AgC2N3 (Pnma) by r2SCAN meta-GGA → a-axis lattice constant 16.08 Å, b 3.501 Å, c 6.207 Å, mass density 3.306 g/cm³, mean NN distance 1.339 Å [experiment: a = 16.133, b = 3.612, c = 5.983 Å (diffraction, on the paper's own axes)]
BiAgS (P1), under 2 GPa pressure by GGA-PBEsol → a-axis lattice constant 4.303 Å, b 5.615 Å, c 6.268 Å, mass density 8.091 g/cm³, mean NN distance 2.532 Å, shortest Ag nearest-neighbour distance 2.412 Å
MgGeAl2In2S8 (Cm) by r2SCAN meta-GGA → a-axis lattice constant 12.73 Å, b 7.488 Å, c 7.446 Å, mass density 3.607 g/cm³, mean NN distance 2.396 Å, cell angle beta (conventional cell) 124.3 °
Nb2SiC (P6_3/mmc) by r2SCAN meta-GGA → a-axis lattice constant 3.227 Å, c 12.33 Å, mass density 6.745 g/cm³, mean NN distance 2.324 Å, shortest Si nearest-neighbour distance 2.651 Å, longest Si–X distance (X = first-shell neighbor) 2.651 Å
AgAu5In4Sb4 (P-1), +1% biaxial strain in the (100) plane by r2SCAN meta-GGA → a-axis lattice constant 6.823 Å, b 6.939 Å, c 8.318 Å, mass density 9.928 g/cm³, mean NN distance 2.757 Å, shortest In nearest-neighbour distance 2.782 Å
PdSBr (C2/m), +3% biaxial strain parallel to (001) by r2SCAN+rVV10 → a-axis lattice constant 13.29 Å, b 3.540 Å, c 7.211 Å, mass density 5.114 g/cm³, mean NN distance 2.303 Å, shortest Br nearest-neighbour distance 2.507 Å
ordered Sn0.5Ge0.125Si0.375 (Cm), +0.8% biaxial strain parallel to (001) by r2SCAN meta-GGA → a-axis lattice constant 14.26 Å, b 4.293 Å, c 7.371 Å, mass density 4.724 g/cm³, mean NN distance 2.509 Å, shortest Si nearest-neighbour distance 2.368 Å
rhombohedral As2Te3, +1.6% strain applied along the [0001] axis by HSE06+D3 → a-axis lattice constant 4.013 Å, c 29.82 Å, mass density 6.380 g/cm³, mean NN distance 2.833 Å, shortest Te nearest-neighbour distance 2.802 Å, longest Te–X distance (X = first-shell neighbor) 2.958 Å [experiment: unstrained As2Te3 (R-3m): a = 4.047, c = 29.492 Å (300 K, powder diffraction); unstrained As2Te3 (monoclinic, C2/m): density 6.25 g/cm³]
CdTi2Br4 (C2/m) by GGA-PBEsol (remark: doubtful) → a-axis lattice constant 18.89 Å
Au6PdTi (C2/m), -1% strain applied along the [100] axis by r2SCAN meta-GGA → a-axis lattice constant 8.900 Å, b 4.119 Å, c 8.332 Å, mass density 16.42 g/cm³, mean NN distance 2.833 Å, shortest Ti nearest-neighbour distance 2.840 Å
Zr8Ru3Zn (P4/mmm) by GGA-PBEsol → a-axis lattice constant 3.256 Å, c 21.25 Å, mass density 8.094 g/cm³, mean NN distance 2.822 Å
AuPt3Sb8 (R-3) by r2SCAN meta-GGA → a-axis lattice constant 9.272 Å, c 11.37 Å, mass density 10.34 g/cm³, mean NN distance 2.700 Å
Zn2CuAu (Pmmn), -2.4% biaxial strain parallel to (001) by r2SCAN meta-GGA → a-axis lattice constant 4.300 Å, b 5.442 Å, c 4.772 Å, mass density 11.64 g/cm³, mean NN distance 2.634 Å, shortest Zn nearest-neighbour distance 2.620 Å
BiLuBa2O6 (R-3) by HSE06 hybrid DFT → a-axis lattice constant 6.036 Å, c 14.71 Å, mass density 8.100 g/cm³, mean NN distance 2.237 Å, closest interatomic contact involving bismuth 2.088 Å
Mo3TaSe6Te2 (Cm), -2% strain applied along the [100] axis by r2SCAN+D3(BJ) → a-axis lattice constant 26.57 Å, b 3.406 Å, c 5.888 Å, mass density 7.624 g/cm³, mean NN distance 2.569 Å, shortest Mo nearest-neighbour distance 2.530 Å
reidite (ZrSiO4) (I4_1/a), under 12 GPa pressure by HSE06 hybrid DFT → a-axis lattice constant 4.674 Å, c 10.28 Å, mass density 5.420 g/cm³, mean NN distance 1.715 Å, shortest Si nearest-neighbour distance 1.633 Å, longest Si–X distance (X = first-shell neighbor) 1.633 Å [experiment: ZrSiO4 (I41/a) at ambient pressure: a = 4.734, c = 10.51 Å (diffraction); ZrSiO4 (scheelite type, I41/a) at ambient pressure: density 5.19 g/cm³]